First-principles data

Task: estimate the Boltzmann equation in r²SCAN result for Sc2WO6 in P42/mnm.
Answer: coherence fraction κC/(κP + κC) at 300 K from r2SCAN BTE calculations 6.16 %, r2SCAN anisotropy ratio (max/min) of the lattice thermal conductivity κL at 300 K 1.09, minimum over directions of the r2SCAN lattice thermal conductivity (LTC) at 300 K 9.58 W m⁻¹ K⁻¹, mean fractional phonon linewidth ⟨Γ/ω⟩ at T = 300 K from r²SCAN 2.3 % and isotropic average of the lattice thermal conductivity tensor at 300 K (Boltzmann transport, r2SCAN meta-GGA) 10.15 W m⁻¹ K⁻¹

Task: estimate the r²SCAN with the coupling to phonons result for orthorhombic RuDyB2 in Pnma, orthorhombic.
Answer: r2SCAN Sommerfeld coefficient 13.79 mJ/(mol K²)

Q: What does DFT (r2SCAN) give for the (011) surface of HfIrZn in Cmcm?
A: The surface energy σ is 1.90 J m⁻².

Task: estimate the hybrid DFT (HSE06) result for tetragonal AlCd2CuTe4 in I-4, tetragonal (temperature: 300).
Answer: BTE-predicted c-direction phonon thermal conductivity κph at 300 K in HSE06 4.46 W m⁻¹ K⁻¹

Q: What does DFT (r2SCAN) give for tetragonal Tl4ZnSr5 in P4/mmm, tetragonal?
A: The net spin moment is 0.00 μB/atom.

Q: What does PBEsol, with HSE06's band energies give for NaInCl4 in C2/m?
A: The percentage of n-type resistivity due to acoustic-phonon scattering, rounded to the nearest 5% is 0.00 %, the electron transport relaxation time τe is 8 fs, the electron mobility μe along the most favorable axis, from full electron–phonon matrix elements is 29 cm2/V·s, the abs(S) at ne = 10¹⁸ cm⁻³ (same model) is 380 μV K⁻¹, the conduction-band density-of-states mass from the HSE06 band structure is 0.53 mₑ and the electron weighted mobility μw (mobility × DOS mass^(3/2)) is 11 cm2/V·s.

Task: estimate the DFT (r2SCAN) result for tetragonal Nb3Si in I-4, tetragonal.
Answer: ΔEf -0.45 eV per atom

Task: estimate the DFT (r2SCAN) result for D03 WTa3.
Answer: calculated bandgap energy 0.00 eV

Task: estimate the DFT (r2SCAN) result for a (100)-oriented surface of Rh2O3(II).
Answer: E_vac − E_VBM 4.82 eV

Q: What does hybrid DFT (HSE06) give for thortveitite-type Mg2As2O7 in C2/m?
A: The calculated bandgap energy is 5.52 eV.

Q: What does r²SCAN+rVV10 give for monoclinic Al2Ca3P4 in C2/c, monoclinic?
A: The r2SCAN-BTE κl ∥ a at 300 K is 3.43 W m⁻¹ K⁻¹, the r2SCAN lattice thermal conductivity κL in the b direction at 300 K from the phonon Boltzmann equation is 3.24 W m⁻¹ K⁻¹, the c-axis κ_lat at 300 K from first-principles Boltzmann transport (r²SCAN) is 2.72 W m⁻¹ K⁻¹, the mean free path above which phonons carry half of the heat at 300 K (Boltzmann transport, r²SCAN) is 29.3 nm, the r2SCAN-BTE orientationally averaged lattice thermal conductivity at 300 K in the isotopically pure limit is 3.14 W m⁻¹ K⁻¹ and the four-phonon (4ph) share of scattering among the phonons responsible for heat transport at 300 K from the Peierls–Boltzmann equation in r2SCAN is 12.5 %.

Task: estimate the DFT (r2SCAN) result for tetragonal K3TaO8 in I-42m, tetragonal.
Answer: bulk modulus 38 GPa

Q: What does DFT (r2SCAN) give for a (100)-oriented surface of orthorhombic Cu3AsSe2S2 in Pmn2_1, orthorhombic?
A: The surface energy σ is 0.30 J m⁻².

Task: estimate the DFT (r2SCAN) result for Ru2NbAl in Fm-3m.
Answer: net spin moment 0.00 μB/atom

Q: What does a calculation of effective masses (r²SCAN on HSE06+D3's structure, without spin-orbit coupling) give for rhombohedral AlSe in R-3m, rhombohedral?
A: The DOS effective mass of electrons mde is 0.98 mₑ, the DOS effective mass md* for holes is 1.11 mₑ, the average hole effective mass is 0.49 mₑ, the smallest splitting between the lowest and next conduction bands near the conduction band minimum is 1.25 eV, the minimum directional electron effective mass is 0.33 mₑ and the largest principal value of the conduction-band effective mass tensor is 0.48 mₑ.

Q: What does DFT (r2SCAN) give for a (101)-oriented surface of monoclinic Ti4HfN4 in C2/m, monoclinic?
A: The surface energy σ is 1.66 J m⁻².

Q: What does r²SCAN, harmonic give for Ti2SnC MAX phase in P63/mmc?
A: The maximum phonon frequency (r2SCAN) is 621 cm-1, the r2SCAN minimum phonon frequency ω_min over cell-doubling modes (< 0 if imaginary) is 46 cm-1, the upper bound over lower bound of the lowest forbidden phonon frequency range (DFT-r2SCAN, 1 if there is none) is 1.54 and the volumetric heat capacity at 298 K in the harmonic approximation (r2SCAN) is 2.264 MJ/(m³·K).

Task: estimate the r²SCAN, with independent particles result for Sc4FeAl3 in P4/mmm.
Answer: Im(ñ) of the film at 193 nm 2.37 and optical constant n of the film at a wavelength of 193 nm 1.51

Task: estimate the hybrid DFT (HSE06) result for perfluoropentacene (C22F14).
Answer: calculated minimum direct energy gap 0.84 eV
Experimentally, C22F14 (P21/c) has a band gap of 2.5 eV (film, 10 nm).

Task: estimate the DFT (r2SCAN) result for AgHg2AlS4 in I-4.
Answer: largest eigenvalue of κ_lat (r2SCAN, phonon BTE, T = 300 K) 0.48 W m⁻¹ K⁻¹

Q: What does Boltzmann equation in the hybrid HSE06 give for orthorhombic TiSc2O5 in Cmc2_1, orthorhombic?
A: The off-diagonal share of the lattice thermal conductivity at 300 K in an HSE06 BTE calculation is 6.96 %, the ratio of maximum to minimum directional lattice thermal conductivity at 300 K from the Boltzmann transport equation with HSE06 is 1.24, the lattice contribution to the thermal conductivity at 300 K, minimized over direction (Boltzmann equation, HSE06 hybrid functional) is 8.00 W m⁻¹ K⁻¹, the mode-averaged relative phonon linewidth ⟨Γ/ω⟩ (HSE06 + BTE, 300 K) is 2.23 % and the orientation-averaged phonon thermal conductivity at 300 K calculated with the HSE06 hybrid functional is 9.2 W m⁻¹ K⁻¹.

Task: estimate the the Boltzmann equation for a metal (on r²SCAN's electron-phonon coupling, with PBEsol's spin-orbit correction) result for rhombohedral Hf6O in R-3, rhombohedral.
Answer: r2SCAN electron mean free path at 300 K, including any spin-orbit correction 7.6 nm, phonon contribution to the electrical resistivity at 300 K at the r2SCAN level, with any spin-orbit coupling (SOC) correction included 61.81 micro-ohm cm, r2SCAN resistivity of a square wire of width 8 nm at 300 K, including any spin-orbit correction 77.2 micro-ohm cm, τ_Drude (300 K, r2SCAN, SOC-corrected where applicable) 19.3 fs, r2SCAN electrical resistivity anisotropy ratio (max/min, including any SOC correction) 1.61 and lowest principal value of ρe-ph at 300 K from r2SCAN with any correction for spin-orbit interaction 46.27 micro-ohm cm

Q: What does DFT (r2SCAN) give for the (0001) surface of MgPt3Ga3 in R-3?
A: The surface energy σ is 1.05 J m⁻².

Task: estimate the DFT (r2SCAN) result for hexagonal RhB.
Answer: vF (rms) 8.42 10⁵ m/s, intraband plasma frequency for a-axis polarisation 4.62 eV, Drude plasma frequency for E ∥ b 4.62 eV and ωp,c 5.26 eV